Calculated properties

Crystal	Symmetry	Functional	Formation energy [eV atom⁻¹]	experiment
MnTe2	Pa-3	DFT-PBEsol	-0.10	formation enthalpy -125 kJ/mol (at 298 K, from electromotive forces at 300–450 K)
NbC	P63/mmc	PET-MAD-S 1.6 (machine-learned potential)	-0.56	NbC (cubic, Fm-3m): formation enthalpy -138.1 kJ/mol (298 K)
Al₃N₂Sb	P3m1	LAK	-0.80	-
GaAlN₂	Ima2	MACE-MPA-0 (machine-learned potential)	-0.99	-